Calculated properties

Formula & Space group & Case & Theory & Result \\
\hline
AgAl3As2Te2 & P-4m2 & - & HSE06 & calculated minimum direct band gap 1.64 eV \\
CaCu5-type GdCu5 & - & - & r2SCAN & elongation of the equilibrium morphology 1.08; Wulff shape flatness 1; percentage area of the main crystallographic form in the equilibrium habit 33 %; surface energy weighted by Wulff facet area fractions 1.496 J/m²; formation energy of a 5-nanometer particle 0.003 eV per atom; equilibrium morphology sphericity 0.97 \\
Chevrel-phase BiMo6Se8 & - & - & r2SCAN & mass per unit volume 7.41 g cm⁻³; E_hull (compound itself excluded from the hull) 50 meV/atom; cohesive energy Ec 4.30 eV per atom; density of states at the Fermi level 0.47 per eV per atom \\
alpha-LiGaO2 & R-3m & neutral O vacancy, O-rich & HSE06 & energy of formation 5.39 eV \\
Zr2RhGe2(31-1) slab & C2/m & - & r2SCAN & E_surf 1.70 J/m² \\
Ba24CoMo7O48 & P-1 & - & r2SCAN & mass per unit volume 6.20 g cm⁻³; E_hull (compound itself excluded from the hull) 19 meV/atom; cohesive energy Ec 5.59 eV per atom \\
ZnV3O(PO4)3 & P2_1 & - & r2SCAN+U & mass per unit volume 3.58 g cm⁻³; E_hull (compound itself excluded from the hull) 68 meV/atom \\
Ta3GaC & Cmcm & - & r2SCAN & mass per unit volume 14.24 g cm⁻³; E_hull (compound itself excluded from the hull) 5 meV/atom; cohesive energy Ec 7.38 eV per atom; density of states at the Fermi level 0.38 per eV per atom \\
Zn31GeO16S16 & C2 & - & r2SCANh & formation enthalpy -1.24 eV per atom \\
Ba3Ga3N5 & C2/c & - & PBEsol & net spin moment 0.00 μB per atom \\
GaTi2F9 & P-3m1 & - & r2SCAN & modulus of elasticity in shear 48 GPa; Young's modulus E 127 GPa \\
Bi3GaS6(130) slab & Cmc2_1 & - & the study of adsorption in HSE06+D4 (starting from r2SCAN+rVV10's structures) & E_ads of CO (HSE06+D4) -0.31 eV \\
RuSi8As8S7 & P1 & - & r2SCAN+rVV10 & mass per unit volume 3.67 g cm⁻³; E_hull (compound itself excluded from the hull) 191 meV/atom; cohesive energy Ec 4.04 eV per atom \\
Bi3InS6 & P21/m & - & r2SCAN+rVV10 & volume per atom 24.5 Å^3/atom \\
OsIn3 & P42/mnm & (111) surface & r2SCAN+rVV10 & E_vac − EF 4.18 eV \\
Mg5CdS6 & P31m & - & a hybrid's calculation of manganese's light (HSE06 ΔSCF on r2SCAN+U's structure, scaled to measurement) & emission energy Eem of Mn²⁺ 2.206 eV \\